Computed values

We ran r2SCAN meta-GGA on ScAlTeO6 in P312, no. 149 (temperature: 300) and found that its c-axis lattice thermal conductivity at room temperature from the Boltzmann transport equation with r2SCAN is 11.59 W/m·K.

We ran r2SCAN meta-GGA on a Hf8O15(111) slab in P1, no. 1 and found that its surface energy is 1.46 J/m^2.

When HfO2 in Pbca is calculated with r2SCAN meta-GGA, the calculated minimum direct band gap is 4.93 eV. In experiments on HfO2 (phase not stated), the smallest direct gap is 5.9 eV.

We ran derived from AMSET without the carriers' screening of phonons (r²SCAN's bands fitted to HSE06's, with spin-orbit coupling), and from the phonons' Boltzmann equation (r²SCAN+rVV10) on HgZnSnTe4 in P-421m, no. 113 (temperature: 300) and found that its figure of merit zT at 600 K and optimal electron doping, with κl scaled from its 300 K value is 1.10.

When LuZn3Hf3F21 in C2/c, no. 15 is calculated with r²SCAN, of the electrons alone, at long wavelengths, the refr. index is 1.434 and the birefringence Δn is 0.007.

We ran r²SCAN+U with the gap of HSE06, with independent particles on VO in Pmmn, no. 59 and found that its k (film, λ = 365 nm) is 0.00 and its film n at 365 nm is 2.60.

We ran DFT (PBEsol) on TlPbTa3O7(TeO3)F2 in P212121, no. 19 (temperature: 300) and found that its c-axis lattice thermal conductivity at room temperature (BTE, PBEsol) is 0.69 W/m·K.

We ran r2SCAN meta-GGA on ZnAl2GeN4 in P-42m, no. 111 (temperature: 300, grain: 20) and found that its c-axis lattice thermal conductivity at room temperature from the Boltzmann transport equation with r2SCAN is 75.62 W/m·K.

We ran r²SCAN, from the optical spectrum on Y6SbS6 in R-3 and found that its Drude plasma frequency is 3.77 eV.

When Bi4Rh4O13 in F-43m, no. 216 is calculated with r2SCAN meta-GGA, the magnetic moment per atom is 0.00 μB per atom.

We ran r2SCAN meta-GGA on Ag2Ge2Sb2Se5S in P21, no. 4 and found that its magnetic moment per atom is 0.00 μB per atom.

We ran QSGW with the vertex on cubic GaAs and found that its QP energy gap at the vertex-corrected QSGW level is 1.72 eV and its lowest direct QP bandgap (QSGW incl. vertex correction) is 1.72 eV. When it is measured, the band gap is 1.42 eV (zincblende, 297 K, earlier measurement quoted from literature) and the band gap is 1.42 eV (300 K, bulk).